Calculated properties

Al6PdZn (Pmmm, orthorhombic), neutral aluminum monovacancy (site 1 of 3), 32 atoms per supercell | DFT-PBEsol | DOS near EF (about ±0.4 eV): 0.379 states/eV per atom
WAsBr (P63mc), sheet, 3 layers | r2SCAN+rVV10 | computed E_gap: 0.0 eV
Zr2AlN (P63/mmc), Ge substituting for Al, 25% Ge | AM05 | DOS near EF (about ±0.4 eV): 0.390 states/eV per atom
GaIn2Sb3 (P3m1, trigonal), neutral gallium-on-indium antisite defect (site 2 of 2), +2% biaxial strain in the (0001) plane (cubic {111}), 24-atom supercell, referenced to the pure elements | DFT (LDA) (remark: doubtful: it includes the strain energy of another functional's geometry) | formation energy: 0.1 eV
fluorite CdF2 | DFT-PBE | unit-cell edge length a: 5.482 Å | crystal density: 6.066 g cm⁻³ | avg. NN distance rNN: 2.374 Å | separation of the closest pair of atoms: 2.374 Å; vs experimental value: a = 5.388 Å, density 6.33 g/cm³ (298 K)
Cs4HfZrI7Br5 (P1) | DFT-PBEsol | atomic volume: 40 Å^3/atom
COTi2(11-20) surface (R-3m, rhombohedral), d_slab = 7.5 Å | DFT-PBEsol | WF: 3.3 eV
Cu3In2O6Y(010) surface (C2/m, monoclinic), d_slab = 5.1 Å | DFT-PBE (remark: doubtful: it includes the strain energy of another functional's geometry) | surface energy per unit area: 0.8 J/m2
O4SiSn (C2221, orthorhombic) | HSE06@PBE | computed max. energy gap near EF: 4.731 eV | computed occupied-unoccupied gap: 4.731 eV
cubic AlP(110) surface, d_slab = 7.7 Å | DFT-PBEsol | surface energy per unit area: 1.0 J/m2
TiSe2, sheet | DFT (r2SCAN) | DOS near EF (about ±0.4 eV): 0.193 states/eV per atom
AuI4Li (P21/c, monoclinic) | PBE+D3(BJ) | electron band mass: 0.61 mₑ
Al2Ru (Fm-3m, cubic) | DFT (LDA) | unit-cell edge length a: 5.768 Å | crystal density: 5.365 g cm⁻³ | avg. NN distance rNN: 2.498 Å | separation of the closest pair of atoms: 2.498 Å; vs experimental value: Al2Ru (Fddd): density 6.206 g/cm³ (X-ray)
Fe2Mn(0001) surface (P-3m1, trigonal), d_slab = 7.3 Å | DFT-PBE (remark: doubtful) | surface energy per unit area: 2.7 J/m2
AlN (Fm-3m, cubic), carbon incorporated on the nitrogen sublattice, 6.25% C substitution | DFT-PBE (remark: doubtful) | total magnetization of the cell: 0.341 Bohr magnetons | largest on-site spin moment: 0.065 Bohr magnetons
Mo2GaC MAX phase (P63/mmc), under +1.2% of biaxial strain in the (0001) plane (on the ordered crystal's own axes) | WC | DOS near EF (about ±0.4 eV): 0.583 states/eV per atom